Calculated properties

At the MACE-MPA-0 (machine-learned potential) level, rock-salt AlP [Fm-3m] shows an atomic volume of 16.2 Å3/atom. At the DFT (PBE) level, CuGaAsCl [I212121] shows an atomic volume of 23.2 Å3/atom. According to DFT (PBEsol), Ag3Al [Pmmn] has an atomic volume of 16.2 Å3/atom. At the WC level, SrGa2 [P6/mmm] shows an atomic volume of 25.1 Å3/atom. According to DFT (PBEsol), IrNiSi$_{4}$ (iridium nickel silicide) [R$\bar{3}$m] has an atomic volume of 14.2 Å3/atom. According to PET-MAD-S 1.6 (machine-learned potential), TaVSi$_{4}$ (tantalum vanadium silicide) [P2] (+1% biaxial strain parallel to (001)) has an atomic volume of 13.6 Å3/atom. At the DFT (PBEsol) level, L10 AlTi (P = 6 GPa) shows an atomic volume of 15.1 Å3/atom. According to DFT (PBEsol), Si$_{5}$C [I$\bar{4}$m2] (uniaxial strain ∥ [001]: +1%) has an atomic volume of 16.4 Å3/atom. According to DFT (PBE), ordered CuAl$_{0.5}$Ga$_{0.5}$Se$_{2}$ [P$\bar{3}$m1] has an atomic volume of 23.2 Å3/atom. At the PET-OMAD-S (machine-learned potential) level, TlCsP$_{2}$S$_{6}$ [Imm2] shows an atomic volume of 26.9 Å3/atom. At the MACE-MPA-0 (machine-learned potential) level, zinc-blende Si$_{0.5}$Ge$_{0.5}$ [F$\bar{4}$3m] shows an atomic volume of 21.7 Å3/atom. At the PET-MAD-S 1.6 (machine-learned potential) level, Zn$_{3}$InGaO$_{6}$ (zinc indium gallium oxide) [R3m] (uniaxial strain ∥ [0001]: -3%) shows an atomic volume of 11.6 Å3/atom. At the GFN1-xTB (tight binding) level, TiMoS3Se [P3m1] (-0.5% uniaxial strain along [11-20]) (remark: doubtful: it relaxed to a cell whose proportions differ from the given one's by over 8%) shows an atomic volume of 18.1 Å3/atom. According to PET-MAD-S 1.6 (machine-learned potential), the Pt-Hg compound PtHg$_{2}$ [P4/mmm] (uniaxial strain ∥ [110]: -3%) has an atomic volume of 22.2 Å3/atom. Experiment gives unstrained PtHg2 (P4/mmm) a volume of 21.33 Å³/atom (diffraction). At the PBEsol+D3(BJ) level, ordered In$_{0.8}$Al$_{0.2}$P$_{0.6}$Sb$_{0.4}$ [Cm] shows an atomic volume of 27.1 Å3/atom. At the DFT (PBEsol) level, HfMoN2 [P-3m1] (+0.75% uniaxial strain along [1-100]) shows an atomic volume of 10.7 Å3/atom. According to DFT (PBE), wurtzite HgTe (-1.2% biaxial strain parallel to (11$\bar{2}$0)) has an atomic volume of 36.5 Å3/atom. Experiment gives unstrained HgTe (F-43m) a volume of 33.70 Å³/atom (diffraction). According to DFT (PBEsol), the Ru-Co compound Ru$_{5}$Co [P$\bar{6}$m2] has an atomic volume of 12.9 Å3/atom. At the PET-MAD-S 1.6 (machine-learned potential) level, ordered Ga$_{1.5}$Al$_{1.5}$Sb$_{1.5}$As$_{0.5}$Bi [Cm] (P = 1.5 GPa) shows an atomic volume of 28.1 Å3/atom. According to DFT (PBEsol), WCrN2 [P-3m1] (remark: doubtful) has an atomic volume of 9.0 Å3/atom. According to DFT (PBE), CaF$_{2}$ (calcium fluoride) [Fm$\bar{3}$m] has an atomic volume of 14.0 Å3/atom. In experiments on it, the volume is 13.58 Å³/atom (diffraction). According to rigid-ion Morse (force field), high-temperature clinoenstatite (MgSiO3) [C2/c] (-0.5% biaxial strain in the (010) plane) has an atomic volume of 11.0 Å3/atom. Experimentally, unstrained MgSiO3 (Pbca) has a volume of 10.41 Å³/atom (diffraction). According to PET-OMat-S (machine-learned potential), ordered LiTa$_{0.5}$Nb$_{0.5}$O$_{3}$ [Amm2] (+1.5% biaxial strain parallel to (100)) has an atomic volume of 14.7 Å3/atom. According to MACE-MPA-0 (machine-learned potential), GeMoCS [P$\bar{6}$m2] has an atomic volume of 14.6 Å3/atom.